MgInAlSe$_3$S (P1) by r2SCAN => static dielectric constant κ 8.0
Al$_2$PAs (P2$_1$/m) by GAM (remark: doubtful) => static dielectric constant κ 12.4
BZO (I4/mcm) by PBEsol => static dielectric constant κ 55.7 [observed: BaZrO3 (perovskite, Pm-3m): static permittivity 40 (ceramic)]
strontium scandium bismuth oxide (Sr$_2$ScBiO$_6$) (I4/m) by r2SCAN => static dielectric constant κ 24.3
Mg3BeH4F4 (C2) by r2SCAN => static dielectric constant κ 3.3
sodium lutetium sulfide (R$\bar{3}$m), -1.5% biaxial strain in the (0001) plane by PBEsol => static dielectric constant κ 13.0
Hf3TiO8 (C2/m), -1.6% biaxial strain in the (001) plane by r2SCAN => static dielectric constant κ 54.3
Ag2CdSiS2Se2 (Fmm2) by PBEsol (remark: doubtful) => static dielectric constant κ 11.1
Mg2BeHgZn2Te6 (C2), sheared by +6.75% between the [100] and [010] axes by r2SCAN => static dielectric constant κ 10.8
PbCO$_2$Cl (C2/m), +2% biaxial strain in the (010) plane, other dimensions held by r2SCAN => static dielectric constant κ 26.2
barium calcium chloride (Ba$_2$CaCl$_6$) (P$\bar{6}$2m) by r2SCAN+D3(BJ) => static dielectric constant κ 10.1
RbCdClBr$_2$ (P2$_1$/m) by r2SCAN+D3(BJ)-ATM => static dielectric constant κ 7.6
Sr$_2$Lu$_2$Cu$_2$Se$_3$S$_3$ (Cm), +3% uniaxial strain along [010], other dimensions held by r2SCAN => static dielectric constant κ 15.9
YAlO3 (Imma), -2% uniaxial strain along [100] by PBEsol => static dielectric constant κ 20.3 [observed: unstrained YAlO3 (Pnma): static permittivity 16 (300 K, at 10 GHz)]
aluminum nitride (F$\bar{4}$3m), -3% uniaxial strain along [110], other dimensions held by r2SCAN => static dielectric constant κ 7.8 [observed: AlN (F-43m): static permittivity 8.07 (film, from the ellipsometric dielectric function)]
cesium potassium lead fluoride (CsKPbF$_6$) (P3m1), -3% biaxial strain in the (0001) plane by r2SCAN => static dielectric constant κ 10.7